Computed values

When orthorhombic CrCl2 (chromium dichloride) [Pnnm] is calculated with rev-vdW-DF2, the spin magnetic moment μ_S on the chromium atom is 3.30 μ_B. Experiment gives it an ordered moment of 3.86 μB (distorted rutile, for Cr).
When spinel mercury thiochromite is calculated with MS2, the spin magnetic moment μ_S on the chromium atom is 2.69 μ_B. When it is measured, the ordered moment is 2.71 μB (for Cr, 4.2 K).
When monoclinic chromic chloride is calculated with vdW-DF-cx, the spin magnetic moment μ_S on the chromium atom is 2.66 μ_B. Measurements on CrCl3 (R-3) find an ordered moment of 2.86 μB (single crystal, for Cr, 5.5 K, single-crystal neutron diffraction).
We ran optB86b-vdW on rutile CrO2 [P42/mnm] and found that its spin magnetic moment μ_S on the chromium atom is 1.74 μ_B.
We ran RPBE on MgCr2O4 [Fd-3m] and found that its spin magnetic moment μ_S on the chromium atom is 2.40 μ_B. When it is measured, the ordered moment is 2.2 μB (spinel, for Cr).
We ran r2SCAN-L on tetragonal Cr5B3 [I4/mcm] and found that its spin magnetic moment μ_S on the chromium atom is 0.00 μ_B.
We ran DFT (r2SCAN) on W5Si3-type Cr5Si3 and found that its spin magnetic moment μ_S on the chromium atom is 2.35 μ_B.
When rhombohedral CuCrO2 (copper(I) chromite) [R-3m] is calculated with PBE0, the spin magnetic moment μ_S on the chromium atom is 2.46 μ_B. In experiments on it, the ordered moment is 2.8 μB (single crystal, for Cr, 5 K, neutron diffraction).